Calculated properties

With hybrid DFT (HSE06), we obtain for orthorhombic AgAuCl5FRb2 (Fmm2) a theoretical smallest direct gap of 1.917 eV.
Calculations on hexagonal InPd3Sn2 (P-6m2) with PET-OMat-S (machine-learned potential) (remark: without LO-TO splitting) yield a highest Γ-point phonon frequency of 225 cm-1.
Calculations on cubic CoSiTa (F-43m) with mBEEF yield an enthalpy of formation of -0.59 eV atom⁻¹.
With HISS, we obtain for tetragonal Al4CoCu2 (P4/mmm) an elastic tensor component C33 of 225.1 GPa, an elastic tensor component C44 of 103.8 GPa, a ν (Hill average) of 0.264, a v_L (polycrystal) of 6.730 km/s, an isotropic aggregate V_S of 3.812 km/s and an elastic-constant Debye temperature T_D of 530.0 K.
With DFT-PBEsol, we obtain for Co4NiCu5 (P3m1) an enthalpy of formation of 0.08 eV atom⁻¹.
With AM05, we obtain for hexagonal CdTe (P6_3/mmc) (at 4 GPa) a mean Fermi speed of 3.407 10⁵ m/s.
Calculations on KRb3Li4Te4 (Amm2) with DFT (r2SCAN) yield a theoretical electronic band gap of 2.90 eV.
Calculations on rhombohedral Cl6Na2Os (R-3) (-1.5% biaxial strain in the (0001) plane, other dimensions held) with PBEsol+SOC (remark: doubtful) yield a theoretical electronic band gap of 0.00 eV.
Calculations on Ca2AlGaN2 (P4mm) with DFT-PBEsol (remark: doubtful: the k-mesh, or the interpolation on it, may be too coarse) yield an electronic DOS in a window of about ±0.2 eV centered on the Fermi energy of 0.148 states/eV per atom.
With DFT (r2SCAN), we obtain for tetragonal Au5Ti3 (P4/mmm) an optical reflectivity at a wavelength of 589 nm of 48.61 %, a n at 589 nm of 3.397, an extinction coefficient at 589 nm of 2.666, a n at 193 nm of 1.418 and an extinction coefficient at 193 nm of 2.646.
With DFT (r2SCAN), we obtain for orthorhombic La2NiPt (Pmc2_1) an electronic DOS in a window of about ±0.2 eV centered on the Fermi energy of 0.682 states/eV per atom.
With PET-MAD-S 1.6 (machine-learned potential), we obtain for tetragonal BaBi2N2 (I4/mmm) a lowest optical phonon frequency at Γ (imaginary shown as negative) of -44.16 cm-1.
With DFT (r2SCAN), we obtain for orthorhombic Al5GeNi6 (Cmmm) a theoretical electronic band gap of 0.00 eV.
With DFT-PBEsol, we obtain for tetragonal Ba2LiO6Ru (I4/mmm) (on the lattice of LiSr2RuO6) a K_0 of 146 GPa.
Calculations on RuCu3Al3 (R3m) (+1% uniaxial strain along [11-20]) with hybrid DFT (HSE06) yield an electronic DOS in a window of about ±0.2 eV centered on the Fermi energy of 0.362 states/eV per atom, a strain energy per atom of 0.607 meV/atom and a longitudinal stress in uniaxial tension (+) or compression (−) of 1.213 GPa.
Calculations on monoclinic O3Sb2 (P2_1/c) with HSE06@PBE yield a theoretical electronic band gap of 3.12 eV. Experiment gives O3Sb2 (Fd-3m) an optical gap of 4.0 eV (roughly, for indirect transitions, at an unstated temperature, by optical measurements).
Calculations on tetragonal Li5PTe (P4/mmm) (on the lattice of Li5PSe) with DFT-PBEsol yield an elastic tensor component C13 of 40.69 GPa, an elastic tensor component C33 of 88.08 GPa, an elastic tensor component C44 of 58.11 GPa, a ν (Hill average) of 0.223, a v_L (polycrystal) of 5.824 km/s and an isotropic aggregate V_S of 3.479 km/s.
With r²SCAN-L, we obtain for ScTaRu (Pmmm) a theoretical electronic band gap of 0.00 eV.
With SOGGA, we obtain for Hg4Be3Se2Te5 (R3m) an average volume per atom of 27.1 Å3/atom.
Calculations on hexagonal C2MoTa (P-6m2) with v2-sregTM yield a theoretical electronic band gap of 0.00 eV.
Calculations on tetragonal Mn4PbSc4Si3 (I4mm) (spins alternating (101) planes) with rMS-RPBEl yield a net magnetic moment μ of 0.00 Bohr magnetons per atom.
With MS1, we obtain for trigonal ordered Sn0.5Ge0.5C2 (P-3m1) an enthalpy of formation of 0.67 eV atom⁻¹.
With rVV10, we obtain for C11H15CuCl2N2O2 (P1) (at 2 GPa) (remark: doubtful: the cell isn't fully relaxed) a lowest optical phonon frequency at Γ (imaginary shown as negative) of 50.35 cm-1.
Calculations on cubic BeFe2Si (Fm-3m) (on the lattice of CoFe2Si) with PBEsol+DMFT yield a largest paramagnetic-state d-shell local moment at long times of 0.490 Bohr magnetons, an instantaneous d-shell moment (maximum over sites) of 1.713 Bohr magnetons and a m*/m_band of 1.625.
With rVV10, we obtain for triclinic C10H6Cl2N2S2 (P-1) an average volume per atom of 12.3 Å3/atom. As measured, it has a volume of 12.72 Å³/atom (153 K, diffraction).
With DFT-PBEsol, we obtain for monoclinic AgBiCuF8 (Cm) an average volume per atom of 15.1 Å3/atom.
Calculations on monoclinic AlLa2O6Sc (C2/m) with GW (G0W0 from HSE06) yield a theoretical electronic band gap of 5.87 eV.
Calculations on AgAuS2 (C2/m) with r²SCAN+D3(BJ) yield an enthalpy of formation of -0.16 eV atom⁻¹.
With DFT-PBEsol, we obtain for hexagonal Ag3Ni2Sc3 (P-62m) an elastic tensor component C33 of 124.5 GPa, an elastic tensor component C44 of 43.58 GPa, a ν (Hill average) of 0.329, a v_L (polycrystal) of 4.727 km/s, an isotropic aggregate V_S of 2.388 km/s and an elastic-constant Debye temperature T_D of 311.1 K.
With DFT (r2SCAN), we obtain for rhombohedral Al2Co4CrMn (R-3m) a net magnetic moment μ of 0.88 Bohr magnetons per atom.
With optB88-vdW, we obtain for rhombohedral ordered PbHgSe0.5Te1.5 (R-3m) (remark: doubtful: it includes the strain energy of another functional's geometry) an enthalpy of formation of -0.28 eV atom⁻¹.
Calculations on orthorhombic perovskite CaO3Zr (+0.8% uniaxial strain along [010]) with hybrid DFT (HSE06) yield a theoretical electronic band gap of 5.60 eV.